Calculated properties

crystal	symmetry	case	method	remark	average volume per atom [Å³ per atom]	experiment
Hf4RhCu	P4/mmm	-	HSE06	-	18.9	-
cubic CaZrF6	Fm-3m	-	rMS-RPBEl	-	20.5	-
hexagonal CaOSZn	P6₃mc	-0.75% [112̄0] uniaxial strain	r2SCAN	-	17.2	-
rhombohedral Ag₃AuSe₂	R32	-	PET-OMAD-S+D3(BJ) (machine-learned potential)	-	23.6	Ag3AuSe2 (I4132): volume 20.62 Å³/atom (diffraction)
wurtzite BP	P6₃mc	+0.8% [0001] uniaxial strain	GFN1-xTB (tight binding)	-	12.1	unstrained BP (F-43m): volume 11.68 Å³/atom (diffraction)
monoclinic PbSSeSn	P2/m	-	PET-OMAD-S (machine-learned potential)	-	26.1	-
monoclinic Al₂As₃In₂P	Cm	-	r2SCAN	-	24.9	-
V2Sn	I4/mmm	-	HSE06	-	15.4	-
AgInTe2	I-42d	-1.6% biaxial strain in the (100) plane	MACE-MPA-0 (machine-learned potential)	-	34.8	unstrained AgInTe2 (I-42d): volume 33.02 Å³/atom (diffraction)
Ta9Sn2Pb	C2/m	-	SOGGA	-	18.2	-
monoclinic Pt₂S₂Se₄Zr	C2/m	-	rVV10	-	22.6	-
trigonal Cd₂MgP₂	P3̄m1	-	MACE-MPA-0 (machine-learned potential)	-	21.4	-
orthorhombic BaIn₂N₂Sr	Imma	-	SG4	-	21.7	-
FePd2Cu	P4/mmm	-1.5% uniaxial strain along [001]	HSE06	doubtful: the cells may be in different spin or electronic states, so their differences needn't come from the stated change	14.0	-
rhombohedral Ge₃Si₂	R3̄m	+3% (0001) biaxial strain	PET-OMAD-S (machine-learned potential)	-	22.5	-
cubic AgBC₄N₄	P4̄3m	+1.5% [111] uniaxial strain	r2SCAN	-	19.0	-
Ir5Al3	Cmmm	-	vdW-DF-cx	-	14.0	-
orthorhombic Ag₂S₂SiTe₂Zn	Fmm2	-	MACE-MPA-0 (machine-learned potential)	-	25.9	-
tetragonal NbO₈YZr₂	I4̄	-	r2SCAN	-	11.7	-
orthorhombic BiMoN₃	Pmc2₁	-	PET-OMat-S+D3(BJ) (machine-learned potential)	-	13.9	-
tetragonal Ag₂PdZr	I4/mmm	-	BEEF-vdW	-	18.3	-
SrHfAs2O8	P-3m1	-	TM	-	15.1	-
KLiTe	P4/nmm	-	PBEsol	-	29.1	volume 30.12 Å³/atom (diffraction)
monoclinic Al₂BGaSb₄	Pm	-	SevenNet-l3i5 (machine-learned potential)	-	26.6	-
rhombohedral Cd₅S₃Se₃Zn	R3	-	r2SCAN+rVV10+SOC	-	25.5	-
trigonal As₂GaIn	P3m1	-	PET-OMAD-S (machine-learned potential)	-	25.5	-
tetragonal CuO₄Sr₂	I4/mmm	-	MS-PBEl	-	13.5	-
monoclinic AgBa₂LiP₂	C2/m	-	r2SCAN+rVV10	-	25.5	-
Si4As7N	R3	-	HSE06	-	16.7	-
rhombohedral BaCdO₆Se₂	R3̄	-	SCAN+rVV10	-	16.2	BaCdO6Se2 (Pnma): volume 16.10 Å³/atom (273 K, diffraction)
PbSn	R-3m	-2% uniaxial strain along [1-100]	HSE06	-	38.2	-
tetragonal Al₃InSb₄	I4̄2m	+1% (100) biaxial strain	r2SCAN	-	31.1	-